trigonal Pb4CuSe4Br (P3m1)
functional: HSEsol
volume: 27.3 Å³ per atom

tetragonal Mg30CdZnO32 (P4/mmm)
functional: DFT (r2SCAN)
net moment: 0.00 μB per atom

(001) tetragonal Si2CTe surface (P-421m)
functional: DFT (r2SCAN)
ionization potential: 5.48 eV

orthorhombic Mg2TaN3 (Cmc21)
functional: PBE0
net moment: 0.00 μB per atom

tetragonal BC2As (I-42d), temperature: 300, grain: 20
functional: Boltzmann equation in r²SCAN
mean lattice thermal conductivity at 300 K by the Boltzmann equation in r2SCAN: 184.71 W/(m K)
lattice thermal conductivity in its worst direction at 300 K by the Boltzmann equation in r2SCAN: 182.48 W/(m K)
ratio of the best direction's lattice thermal conductivity to the worst's at 300 K by the Boltzmann equation in r2SCAN: 1.02
mean width of the phonons, as a share of their frequency, at 300 K by the Boltzmann equation in r2SCAN: 0.10 %
share of the lattice thermal conductivity that is tunnelling between modes at 300 K by the Boltzmann equation in r2SCAN: 0.00 %
mean lattice thermal conductivity in r2SCAN at 300 K in grains of 20 nm: 13.0 W/(m K)

monoclinic NbV3O4(PO4)4 (Pm)
functional: r²SCAN+U
lattice thermal conductivity along a at 300 K by the Boltzmann equation in r2SCAN+U: 2.98 W/(m K)
lattice thermal conductivity along b at 300 K by the Boltzmann equation in r2SCAN+U: 6.99 W/(m K)
lattice thermal conductivity along c at 300 K by the Boltzmann equation in r2SCAN+U: 2.84 W/(m K)
lattice thermal conductivity in its best direction at 300 K by the Boltzmann equation in r2SCAN+U: 6.99 W/(m K)
free path beyond which half of the heat is carried at 300 K by the Boltzmann equation in r2SCAN+U: 18.1 nm
mean lattice thermal conductivity with one isotope of each element at 300 K by the Boltzmann equation in r2SCAN+U: 4.27 W/(m K)

orthorhombic Sr2CuO3 (distrontium copper trioxide) (Immm)
functional: r²SCAN+U, with HSE06's ε∞
highest vibration at Γ, with the longitudinal shift: 616 cm⁻¹
static birefringence: 0.37

monoclinic SrPb2BiAuS5 (Cm)
functional: HSE06 with spin-orbit coupling
overall share of the conduction edge's spins on one axis in HSE06: 90 %
valley splitting of the valence edge in HSE06: 68 meV
excess of the least direct gap over the band gap with spin-orbit coupling in HSE06: 0.16 eV

rhombohedral RbRhS2 (R-3m)
functional: r²SCAN+rVV10
volume: 20.8 Å³ per atom

delafossite silver indium oxide (R-3m)
functional: hybrid DFT (HSE06)
volume: 14.8 Å³ per atom
measured: volume 14.63 Å³/atom (diffraction)

tetragonal ZrSi (zirconium monosilicide) (I41/amd)
functional: DFT (r2SCAN)
volume: 17.6 Å³ per atom
measured: ZrSi (Cmcm): volume 17.49 Å³/atom (diffraction)

orthorhombic Ti5B6 (Cmmm)
functional: DFT (r2SCAN)
energy of formation: -0.95 eV per atom

Ga2TaNb3O12 (Cmmm), (021) surface
functional: DFT (r2SCAN)
remark: may be polar
surface energy: 1.02 J/m²

(01-11) trigonal SrMg2Sb2 surface (P-3m1)
functional: DFT (r2SCAN)
surface energy: 0.44 J/m²

monoclinic Zn2HfTiN4 (Cc)
functional: DFT (r2SCAN)
volume: 11.4 Å³ per atom

rhombohedral AsPO4 (R3)
functional: r²SCAN+rVV10
energy of formation: -1.85 eV per atom